Simulation summary

Q: What does mTASK give for ordered Zn$_{0.5}$Mg$_{0.5}$Se$_{0.25}$Te$_{0.75}$ (R3m)?
A: The calculated smallest direct gap is 3.107 eV.

Task: estimate the PBEsol result for Ta3Mo3Ge2Si (P-62m).
Answer: elastic constant C33 342.7 GPa, elastic constant C44 139.8 GPa, Poisson's ratio (Hill average) 0.285, longitudinal speed of sound in a polycrystal 5.732 km/s, transverse speed of sound in a polycrystal 3.145 km/s and elastic Debye temperature 419.6 K

Q: What does HSE06 give for Cs2NaZnF6 (Fm-3m) (at 4 GPa) (remark: without LO-TO splitting)?
A: The top optical phonon is 428 cm-1.

Task: estimate the SevenNet-l3i5+D3(BJ) (machine-learned potential) result for LuScSe$_{2}$BrCl (Pmm2).
Answer: lowest optical phonon at the zone centre (negative if imaginary) 51.61 cm⁻¹

Task: estimate the r2SCAN result for Cu2Ge4Sb5As (Cm).
Answer: density of states within about 0.4 eV of the Fermi level 0.138 states/eV per atom, highest zone-centre vibration of the computed cell 248.2 cm⁻¹ and energy of mixing from CuGe2As3 and CuGe2Sb3 in the Imm2 structure 0.535 meV/atom

Task: estimate the HSE06 result for CuCrSe2 (R3m).
Answer: volume 19.3 Å³/atom
In experiments on it, the volume is 18.89 Å³/atom (diffraction).

Q: What does PBEsol give for YScSe$_{2}$ (R3m) (remark: doubtful)?
A: The resistivity from phonons at 300 K (in the basal plane) is 37.25 μΩ cm, the resistivity from phonons at 300 K (along c) is 76.32 μΩ cm, the electron-phonon coupling constant λ is 0.162 and the electrons' mean free path at 300 K is 10.50 nm.

Task: estimate the HSE06 result for TaP (I4$_{1}$md).
Answer: highest zone-centre vibration of the computed cell 423.3 cm⁻¹

Q: What does PET-OMat-S (machine-learned potential) give for NiAgBi$_{2}$ (P$\bar{3}$m1)?
A: The highest zone-centre vibration of the computed cell is 172.8 cm⁻¹.

Q: What does HSE06 give for Al$_{6}$PAs$_{5}$ (P$\bar{4}$m2) (at 1 gigapascals)?
A: The calculated smallest direct gap is 2.097 eV.

Task: estimate the Stillinger-Weber (force field) result for Zn2HgSe2Te (Cm) (+2.25% shear strain between [100] and [010]).
Answer: energy relative to the unstrained cell 1.050 meV/atom and shear stress 0.573 GPa

Task: estimate the PBEsol result for ordered Ga$_{0.25}$Al$_{0.75}$As (P$\bar{4}$3m) (biaxial ε$_{∥}$ = -3%, (001) plane) (remark: without LO-TO splitting).
Answer: top optical phonon 391 cm-1

Task: estimate the PET-OMAD-S (machine-learned potential) result for ordered CdS$_{0.2}$Se$_{0.6}$Te$_{0.2}$ (R3m).
Answer: volume 28.6 Å³/atom

Q: What does HSE06 give for AgZr4InC2 (P-6m2)?
A: The volume is 17.8 Å³/atom.

Task: estimate the r²SCAN+rVV10 result for Sn3C2Si3 (P3m1).
Answer: density of states within about 0.2 eV of the Fermi level 0.302 states/eV per atom

Q: What does PBEsol give for Hf$_{2}$MoCu (P4/mmm) (with the lattice vectors of Hf$_{2}$MoPt)?
A: The density of states within about 0.2 eV of the Fermi level is 0.885 states/eV per atom, the mean Fermi velocity is 3.959 10⁵ m/s, the Drude plasma energy (mean over directions) is 4.990 eV, the Drude plasma energy (in the basal plane) is 5.036 eV, the Drude plasma energy (along c) is 4.897 eV and the resistivity times mean free path, ρλ (mean over directions) is 9.049 10⁻¹⁶ Ω m².

Q: What does SevenNet-0 (machine-learned potential) give for Au4In7Pd (P-43m) (remark: doubtful: the cell and its end members may not have kept one structure)?
A: The energy of mixing from AuIn2 and AuPd2 in the Fm-3m structure is -38.28 meV/atom.

Q: What does WC give for NbMoPt$_{6}$ (P$\bar{6}$m2)?
A: The density of states within about 0.4 eV of the Fermi level is 0.685 states/eV per atom.

Q: What does r2SCAN give for La2Ga2TeSe3 (Pm)?
A: The volume is 26.1 Å³/atom.

Q: What does HSE06 give for HfSi$_{2}$GeO$_{8}$ (Cmm2)?
A: The calculated band gap is 4.65 eV.

Q: What does PET-MAD-S 1.6+D3(BJ) (machine-learned potential) give for Sc2Se3 (P-3m1)?
A: The energy of formation is -1.92 eV/atom.

Task: estimate the HSE06 result for Sc2NiAs (Amm2) (-3% biaxial strain in the (001) plane).
Answer: volume 17.0 Å³/atom

Task: estimate the PET-OMAD-S (machine-learned potential) result for alpha-SnS (biaxial ε$_{∥}$ = -1%, (100) plane) (remark: doubtful: it relaxed to a cell whose proportions differ from the given one's by over 8%).
Answer: energy relative to the unstrained cell 1.315 meV/atom and mean in-plane stress, positive in tension -0.846 GPa

Q: What does r²SCAN+D4 give for In$_{2}$Al$_{5}$P$_{3}$As$_{4}$ (R3m) (uniaxially strained by -4.5% along [0001], zero transverse strain)?
A: The energy relative to the unstrained cell is 23.27 meV/atom and the uniaxial stress, positive in tension is -7.301 GPa.